According to r2SCAN meta-GGA, MnNa2TeO6 (R3) (ferromagnetic) has a volume of 11.9 Å³/atom.
According to DFT (PBEsol), NbBiCa2O6 (C2/m) (ε_[010] = -3%, uniaxial) has a volume of 13.6 Å³/atom.
At the PET-OMat-S (machine-learned potential) level, Cu12PtNi (P-1) shows a volume of 12.0 Å³/atom.
According to CHGNet 0.3.0 (machine-learned potential), ZrSiO4 (zirconium silicate) (Cmmm) has a volume of 10.5 Å³/atom. As measured, ZrSiO4 (I41/amd) has a volume of 10.93 Å³/atom (diffraction).
At the rev-vdW-DF2 level, PF3 (phosphorus trifluoride) (P63) (under 2 GPa pressure) shows a volume of 14.7 Å³/atom.
According to r2SCAN meta-GGA, BaSrRu2O6 (Imm2) (+1.5% uniaxial strain along [001]) has a volume of 12.7 Å³/atom.
According to r2SCAN+rVV10, PtSnNbTe6 (R3) (+2% biaxial strain parallel to (0001)) has a volume of 29.7 Å³/atom.
At the PET-OMAD-S (machine-learned potential) level, ScLaCd6 (P4/mmm) (+0.8% biaxial strain parallel to (001)) shows a volume of 22.6 Å³/atom.
At the DFT-LDA level, Zn2Cu2Sr3Sb4 (P-3m1) shows a volume of 24.9 Å³/atom.
According to DFT (PBEsol), Al6W2Ti (C222) (under 6 GPa pressure) has a volume of 14.9 Å³/atom.
According to PET-OMat-S (machine-learned potential), InRb2Br4Cl (I4mm) has a volume of 40.2 Å³/atom.
At the r2SCAN+D3(BJ) level, C6H4Br2O2Se (Pc) shows a volume of 13.8 Å³/atom. In experiments on it, the volume is 13.96 Å³/atom (120 K, diffraction).
According to DFT-LDA, TiVPtS6 (Cm) (-3% biaxial strain in the (010) plane) has a volume of 16.3 Å³/atom.
At the MACE-MPA-0 (machine-learned potential) level, ordered Hf0.25Ti0.75O2 (P422) shows a volume of 10.1 Å³/atom.
At the TM level, ordered Hf0.5Ti0.5NiSi (R3m) (-0.5% biaxial strain parallel to (0001)) shows a volume of 14.7 Å³/atom.
According to MACE-MPA-0 (machine-learned potential), AuLa (P63/mmc) has a volume of 30.7 Å³/atom.
According to DFT (PBEsol), BiBaF6 (R-3m) (under 4 GPa pressure) has a volume of 15.1 Å³/atom.
According to r2SCAN meta-GGA, PtNp (Cmcm) has a volume of 23.3 Å³/atom.
According to DFT (PBEsol), PdMn (P4/mmm) (+1% biaxial strain parallel to (001)) (remark: not the ground state) has a volume of 14.5 Å³/atom. Experimentally, unstrained PdMn (P4/mmm) has a volume of 14.84 Å³/atom (diffraction).
According to MACE-MPA-0+D3(BJ) (machine-learned potential), Cu2SrO2 (I41/amd) (+3% biaxial strain parallel to (100)) has a volume of 14.9 Å³/atom.
According to PET-OMat-S (machine-learned potential), Ti4CoCu (P4/mmm) (+1% biaxial strain in the (110) plane) has a volume of 15.0 Å³/atom.
According to DFT (PBEsol), spinel magnesium orthogermanate (under 5 GPa pressure) has a volume of 9.8 Å³/atom. Experiment gives Mg2GeO4 (Fd-3m) at ambient pressure a volume of 10.01 Å³/atom (diffraction).
According to MACE-MPA-0 (machine-learned potential), Fe3Ni2 (P4/mmm) has a volume of 11.5 Å³/atom.
According to rVV10, C4H10Cl2N10Zn (C2/c) has a volume of 10.8 Å³/atom. In the lab, it shows a volume of 11.06 Å³/atom (120 K, diffraction).
At the DFT (PBEsol) level, ordered ScTe0.75Se0.25 (Cmmm) shows a volume of 23.2 Å³/atom.
At the MS-B86bl level, Cd3PtGa3Ge2 (P-62m) shows a volume of 19.1 Å³/atom.
At the DFT-LDA level, GaCu4Mg3 (I4/mmm) shows a volume of 14.1 Å³/atom.
At the PET-MAD-S 1.6 (machine-learned potential) level, NbCuO3 (C2/m) (ε_[001] = +1%, uniaxial) shows a volume of 13.7 Å³/atom. Measurements on unstrained NbCuO3 (C2/m) find a volume of 13.54 Å³/atom (diffraction).
According to r2SCAN+rVV10, SiSb4Te7 (P-3m1) (-1.2% biaxial strain parallel to (0001)) has a volume of 31.1 Å³/atom.
At the HSE06 hybrid DFT level, SnCd2Pb2S5 (I4mm) (+1% biaxial strain parallel to (110)) shows a volume of 24.6 Å³/atom.
According to Stillinger-Weber (force field), ordered Cd0.4Hg0.4Zn0.2Se0.6S0.4 (Cm) has a volume of 25.6 Å³/atom.
According to PET-OMat-S (machine-learned potential), chalcopyrite CdSnP2 (I-42d) (+2% biaxial strain in the (100) plane) has a volume of 26.7 Å³/atom.